Task: estimate the rVV10 result for bromine chloride (space group Cmcm, #63) ((100)-plane biaxial strain: -1%) (remark: doubtful: it relaxed to a cell whose proportions differ from the given one's by over 8%).
Answer: volume 28.0 Å³/atom

Task: estimate the r²SCAN result for Ta2RhCu intermetallic (space group P4/mmm, #123).
Answer: resistivity times mean free path, ρλ (in the basal plane) 6.070 10⁻¹⁶ Ω m² and resistivity times mean free path, ρλ (along c) 8.673 10⁻¹⁶ Ω m²

Task: estimate the HSE06 result for SrSe2 (strontium selenide) (space group C2/c, #15).
Answer: density 4.616 g/cm³, mean distance to the nearest neighbour 2.655 Å, lattice constant a 9.586 Å, lattice constant b 4.756 Å, lattice constant c 8.867 Å and β of the conventional cell 119.1 °

Task: estimate the r²SCAN result for Mg2S4TeZn3 (space group R3m, #160) ((0001)-plane biaxial strain: -1.5%).
Answer: volume 22.1 Å³/atom

In the lab, BP (F-43m) shows a smallest direct gap of 4.25 eV (film, photo- and electroreflectance).
Q: What does PBEsol give for wurtzite boron monophosphide (space group P6_3mc, #186) (+2.25% (11-20) biaxial strain, out-of-plane dimension fixed)?
A: The calculated smallest direct gap is 2.451 eV.

Task: estimate the WC result for TiTaW2 (space group F-43m).
Answer: density of states within about 0.2 eV of the Fermi level 1.136 states/eV per atom and mean Fermi velocity 5.193 10⁵ m/s

Q: What does r2SCAN+SOC give for As2Ca4Cs3RbSb2 (space group I4mm, #107)?
A: The volume is 39.8 Å³/atom.

Task: estimate the HSE06 result for Fe3Pb intermetallic (space group P6_3/mmc, #194).
Answer: lowest optical phonon at the zone centre (negative if imaginary) 74.32 cm⁻¹

Task: estimate the LDA result for Li3S3SbTe (space group R3m, #160).
Answer: formation energy -0.70 eV/atom

Q: What does r2SCAN-L give for ZrRuIrSi2 (zirconium ruthenium iridium silicide) (space group I-4m2, #119) (lattice fixed to that of ZrRuCoSi2)?
A: The density of states within about 0.2 eV of the Fermi level is 0.453 states/eV per atom.

Q: What does PET-MAD-S 1.6 (machine-learned potential) give for AgRhCuSi (silver rhodium copper silicide) (space group F-43m, #216)?
A: The volume is 13.5 Å³/atom.

Q: What does SevenNet-l3i5 (machine-learned potential) give for CsIrSe2 (cesium iridium selenide) (space group R-3m, #166)?
A: The volume is 26.4 Å³/atom.

In experiments on Ag2GeS3 (Cmc21), the volume is 22.06 Å³/atom (diffraction).
Q: What does r2SCAN+SOC give for Ag2GeS3 (space group Cc)?
A: The volume is 22.2 Å³/atom.

Q: What does r²SCAN give for C3Cd2N6Zn (space group C2/m, #12) (remark: without LO-TO splitting)?
A: The highest zone-center phonon is 2049 cm-1.

Task: estimate the PBEsol result for AsGa5P4 (space group I-4m2, #119).
Answer: static dielectric constant 13.2

Task: estimate the SOGGA result for FeCoS2 (space group P-4m2).
Answer: density of states within about 0.2 eV of the Fermi level 0.407 states/eV per atom and mean Fermi velocity 3.907 10⁵ m/s